Simulation summary

AlCaGeH [P4/nmm] | r2SCAN+rVV10 | calculated band gap 0.06 eV
B2Be6O9 [C2/c] | DFT-r2SCAN | calculated band gap 6.37 eV
LiMoNbO6 [P-4] | an optimally tuned hybrid with spin-orbit coupling | calculated band gap 3.92 eV
C4Cl4 [P-1] | r2SCAN+rVV10 | calculated band gap 2.34 eV
beta-Cu2HgI4 | DFT-r2SCAN | calculated band gap 0.90 eV; vs lab value: Cu2HgI4 (I-42m): band gap = 1.96 eV (film, optical measurement)
MnNaP [P4/nmm] | DFT-PBE | calculated band gap 0.17 eV
BBaF7Zn [P2_1] | DFT-HSE06 | calculated band gap 7.45 eV
CaGa2MnSi [P4/nmm] | DFT-r2SCAN | calculated band gap 0.00 eV